DFT results

Task: estimate the DFT (PBEsol) result for ScTi3Ru4 (Im-3m).
Answer: K0 215 GPa

Q: What does MEAM (force field) give for NiTi2 (P-3m1)?
A: The softest optical mode frequency at q = 0 (negative if unstable) is 38.38 cm^-1.

Task: estimate the r2SCAN meta-GGA result for Al (ε_biax = +0.5% in the (110) plane) (remark: doubtful: the k-mesh, or the interpolation on it, may be too coarse).
Answer: average volume per atom 16.0 Å^3/atom
When unstrained Al (Fm-3m) is measured, the volume is 16.41 Å³/atom (diffraction).

Task: estimate the r2SCAN meta-GGA result for La2C (R-3m).
Answer: average volume per atom 28.2 Å^3/atom

Task: estimate the r2SCAN meta-GGA result for hcp Ag (ε_biax = +0.5% in the (0001) plane).
Answer: density of states N(E) averaged over approximately EF ± 0.2 eV 0.277 states/eV per atom, mean Fermi speed 13.76 10⁵ m/s, direction-averaged Drude plasma frequency 9.187 eV, intraband plasma frequency ωp (E ∥ ab) 9.161 eV, c-axis Drude plasma frequency 9.239 eV and directionally averaged resistivity–mean free path product 8.499 10⁻¹⁶ Ω m²
When unstrained Ag (Fm-3m) is measured, the plasma energy is 9.2 eV (optical constants), the plasma energy is 9 eV and the plasma energy is 9.2 eV (Drude fit with constant interband permittivity).

Q: What does PET-OMAD-S (machine-learned potential) give for ScAl2N3 (I-4m2) (remark: without LO-TO splitting)?
A: The highest Γ-point phonon frequency is 736 cm^-1.

Task: estimate the DFT (PBE) result for WNb (Pm-3m).
Answer: average volume per atom 17.0 Å^3/atom

Q: What does r2SCAN meta-GGA give for CsYTe2 (R-3m) (remark: doubtful: it includes the strain energy of another functional's geometry)?
A: The ΔEf is -1.67 eV/atom.

Task: estimate the DFT (PBEsol) result for ZrSnS4 (I-4).
Answer: G_VRH 5.80 GPa, isotropic Young's modulus in the Voigt–Reuss–Hill (VRH) scheme 14.72 GPa, elastic stiffness constant C11 15.50 GPa, elastic stiffness constant C12 3.52 GPa and elastic stiffness constant C13 13.61 GPa

Task: estimate the DFT (PBEsol) result for LuAg (Pm-3m).
Answer: density of states N(E) averaged over approximately EF ± 0.2 eV 0.535 states/eV per atom, mean Fermi speed 6.231 10⁵ m/s, G_VRH 36.53 GPa, isotropic Young's modulus in the Voigt–Reuss–Hill (VRH) scheme 95.79 GPa, elastic stiffness constant C11 119.1 GPa and elastic stiffness constant C12 67.23 GPa

Task: estimate the DFT (PBEsol) result for WMoGeSi (P3m1).
Answer: D_calc 10.48 g/cm³, mean NN distance 2.507 Å, cell parameter a 3.130 Å, c 7.104 Å and average Ge-site bond length (6 nearest neighbors) 2.575 Å

Q: What does GW (G0W0 from PBEsol) give for InAlN2 (P3m1) (ε_biax = -2.4% in the (10-10) plane)?
A: The calculated band-gap energy is 2.00 eV.
Measurements on Al0.5In0.5N (alloy, wurtzite, P63mc) find an optical gap of 2.56 eV (film, sputtered on sapphire, degenerate n-type 10^20-10^21 cm-3, Burstein-Moss shifted).